Benchmark for cubic Laves phase ZrZn2

Formation energy. In the lab it is -148 kJ/mol, or -0.512 eV/atom (formation enthalpy, 298 K). Calculations give -0.34 eV/atom with revPBE+D3, -0.383 eV/atom with r2SCAN+D3, -0.314 eV/atom with GGA-PBEsol, -0.324 eV/atom with vdW-DF-cx, -0.374 eV/atom with r2SCAN meta-GGA, -0.334 eV/atom with PBE0, -0.371 eV/atom with r2SCAN+D4, -0.288 eV/atom with rVV10, -0.38 eV/atom with r2SCAN+rVV10, -0.29 eV/atom with SevenNet-l3i5 (machine-learned potential), -0.331 eV/atom with HSE06 hybrid DFT, -0.364 eV/atom with DFT-LDA, -0.312 eV/atom with vdW-DF3-opt2 and -0.304 eV/atom with GGA-PBE.

Volume. In the lab it is 16.86 Å³/atom (diffraction). Calculations give 16.15 Å³/atom with PBE+D3, 16.22 Å³/atom with SCAN, 16.44 Å³/atom with r2SCAN+D4, 16.52 Å³/atom with r2SCAN meta-GGA, 15.46 Å³/atom with DFT-LDA, 16.8 Å³/atom with PW91, 16.07 Å³/atom with GGA-PBEsol, 16.38 Å³/atom with r2SCAN+rVV10, 16.84 Å³/atom with PBE0, 17.25 Å³/atom with revPBE, 16.87 Å³/atom with GGA-PBE, 16.99 Å³/atom with SevenNet-0 (machine-learned potential), 16.61 Å³/atom with r2SCANh and 16.93 Å³/atom with HSE06 hybrid DFT.

Density. Measurements give 7.16 g/cm³ (cubic). Calculations give 7.646 g/cm³ with GGA-PBEsol, 7.273 g/cm³ with GGA-PBE and 7.42 g/cm³ with r2SCAN meta-GGA.

Lattice constant a. Measurements give 7.396 Å (C15 Cu2Mg type). Calculations give 7.279 Å with GGA-PBEsol, 7.58 Å with vdW-DF2, 7.289 Å with revTPSS, 7.294 Å with MS2, 7.309 Å with SCAN, 7.335 Å with optB86b-vdW, 7.36 Å with r2SCANh, 7.394 Å with PBE0, 7.345 Å with r2SCAN meta-GGA, 7.195 Å with DFT-LDA, 7.335 Å with r2SCAN+D4, 7.407 Å with HSE06 hybrid DFT, 7.401 Å with GGA-PBE and 7.478 Å with B3LYP.

Net moment. Experiment gives 0.04 μB (saturation moment per atom, 0 K, sample A) and 0.0567 μB (saturation moment per atom). Calculations give 0.387 μB/atom with HSE06 hybrid DFT, 0.363 μB/atom with SCAN, 0.277 μB/atom with optB86b-vdW, 0.357 μB/atom with HSEsol, 0.323 μB/atom with PBE0, 0.39 μB/atom with LAK, 0.293 μB/atom with GGA-PBE, 0.273 μB/atom with rVV10, 0.287 μB/atom with PBE+D3, 0.267 μB/atom with GGA-PBEsol, 0.267 μB/atom with vdW-DF2, 0.117 μB/atom with DFT-LDA, 0.363 μB/atom with r2SCAN+D3 and 0.367 μB/atom with r2SCAN meta-GGA.